First-principles data

| Crystal | Space group | Functional | Formation energy per atom [eV atom⁻¹] | observed |
|---|---|---|---|---|
| LiRu<sub>2</sub>O<sub>4</sub> | No. 227 | r2SCAN | -1.34 | - |
| LiFe<sub>2</sub>Ru<sub>6</sub>Al<sub>3</sub> | No. 71 | r2SCAN | -0.29 | - |
| CoAuO<sub>2</sub> | No. 166 | r²SCAN+U | -0.86 | - |
| Au<sub>2</sub>Si | No. 225 | r2SCAN | 0.05 | - |
| D022 TaNi3 | I4/mmm | r2SCAN | -0.34 | - |
| erbium chloride | No. 12 | r²SCAN+rVV10 | -2.69 | formation enthalpy = -2.484 eV/atom (298 K) |
| Sc4PdAu5 | P4/mmm | r2SCAN | -0.86 | - |
| Sm3Bi4 | P4/nmm | r²SCAN+rVV10 | -0.96 | - |
| Be<sub>2</sub>SiS<sub>4</sub> | No. 31 | r²SCAN+rVV10 | -0.99 | - |
| Ge4S5 | Cmcm | r²SCAN+D4 | -0.30 | - |
| NaNb<sub>2</sub>CO<sub>2</sub> | No. 194 | r2SCAN | -1.81 | - |
| type-I clathrate tin | - | HSE06 | 0.03 | Sn (gray, Fd-3m): formation enthalpy = -0.5 kcal/mol (298 K) |
| XeF2 | I4/mmm | r²SCAN+rVV10 | -0.70 | formation enthalpy = -163 kJ/mol (solid, 298 K) |
| half-Heusler titanium nickel tin | - | HSE06 | -0.58 | - |
| Lu3BiMo2O12 | P21/c | r²SCAN+U | -2.77 | - |
| chalcopyrite copper gallium diselenide | No. 122 | r2SCAN | -0.57 | formation enthalpy = -316.6 kJ/mol |
| CaCoGa2Al4 | P4/mmm | r2SCAN | -0.39 | - |
| tin disulfide | No. 227 | r2SCAN | -0.49 | SnS2 (hexagonal, P-3m1): formation enthalpy = -153.6 kJ/mol (298.15 K) |
| BaCu<sub>2</sub>O<sub>4</sub> | No. 69 | HSE06+D3 | -1.22 | - |
| HgCdZn2S4 | I-42m | r²SCAN+rVV10 | -0.72 | - |
| CaPt3Si | P4mm | r2SCAN | -1.01 | - |
| zinc zirconate | No. 167 | r²SCAN+rVV10 | -2.85 | - |
| Tm<sub>3</sub>YO<sub>6</sub> | No. 73 | HSE06 | -3.78 | - |
| LuPO4 | P6222 | r2SCAN | -3.19 | LuPO4 (I41/amd): formation enthalpy = -1956 kJ/mol (powder, 298.15 K, oxide-melt solution calorimetry) |